With PBEsol, we obtain for La3Cu2 (Fmmm, No. 69) a mean atomic volume of 25 A^3/atom. Calculations on Sr2Ir (Fm-3m) with rev-vdW-DF2 yield a mean atomic volume of 31 A^3/atom. With HSE06, we obtain for Ru2Pt (C2/c) a mean atomic volume of 14 A^3/atom. With MACE-MPA-0+D3(BJ) (machine-learned potential), we obtain for Sb4Te4SeS (P2/m, No. 10) a mean atomic volume of 29 A^3/atom. Calculations on TaPt (P4/nmm, No. 129) (-1.5% biaxial strain in the (100) plane) with r²SCAN+D3(BJ) yield a mean atomic volume of 16 A^3/atom. Calculations on AgIn2 (R-3m, No. 166) with PET-MAD-S 1.6 (machine-learned potential) (remark: doubtful: it relaxed to a cell whose proportions differ from the given one's by over 8%) yield a mean atomic volume of 23 A^3/atom. Experiment gives AgIn2 (I4/mcm) a volume of 22.17 Å³/atom (diffraction). With PBEsol, we obtain for ThNBr (thorium nitride bromide) (P4/nmm, No. 129) (-1.5% biaxial strain in the (001) plane) (remark: doubtful: it relaxed to a cell whose proportions differ from the given one's by over 8%) a mean atomic volume of 21 A^3/atom. Calculations on InGa4PAs4 (R3m, No. 160) with PET-OMat-S (machine-learned potential) yield a mean atomic volume of 24 A^3/atom. With r2SCAN, we obtain for AgCu2I4 (P-42m) a mean atomic volume of 33 A^3/atom. With r2SCAN, we obtain for NaLuO2 (I4_1/amd, No. 141) a mean atomic volume of 13 A^3/atom. Calculations on Sr2BaAl (P4mm, No. 99) with MS1 yield a mean atomic volume of 46 A^3/atom. With PET-OMat-S (machine-learned potential), we obtain for Mg6AuZn (I4/mmm, No. 139) a mean atomic volume of 20 A^3/atom. Calculations on La3Y3Au4Zn2 (I4/mmm, No. 139) with AM05 yield a mean atomic volume of 24 A^3/atom. Calculations on Zr2WTiSi4 (Pm) with PBEsol yield a mean atomic volume of 16 A^3/atom. With PBEsol, we obtain for SrPtMg2Si (I4mm) a mean atomic volume of 22 A^3/atom. Calculations on Zr4Sn2CN (P-3m1) with r²SCAN+SOC yield a mean atomic volume of 18 A^3/atom. With r2SCAN, we obtain for GaAl2As3 (Imm2, No. 44) (at 1 GPa) a mean atomic volume of 23 A^3/atom. With HSE06, we obtain for Hg3ZnSe4 (R3m, No. 160) (+1% biaxial strain in the (11-20) plane) a mean atomic volume of 28 A^3/atom. With BEEF-vdW, we obtain for Ta2Mo (P4/mmm, No. 123) a mean atomic volume of 17 A^3/atom. With r2SCAN, we obtain for Ba2Sc2O5 (C2/m, No. 12) a mean atomic volume of 17 A^3/atom. Calculations on TiMoPtNi (Pmmm, No. 47) with PBEsol yield a mean atomic volume of 14 A^3/atom. Calculations on tetragonal lanthanum orthoniobate with r2SCAN yield a mean atomic volume of 14 A^3/atom. Measurements on LaNbO4 (C2/c) find a volume of 13.85 Å³/atom (diffraction). Calculations on SrNi2Zn2 (Fmmm) with AM05 yield a mean atomic volume of 17 A^3/atom. Calculations on CaY2Ru (P4/mmm, No. 123) with MS-B86bl yield a mean atomic volume of 29 A^3/atom.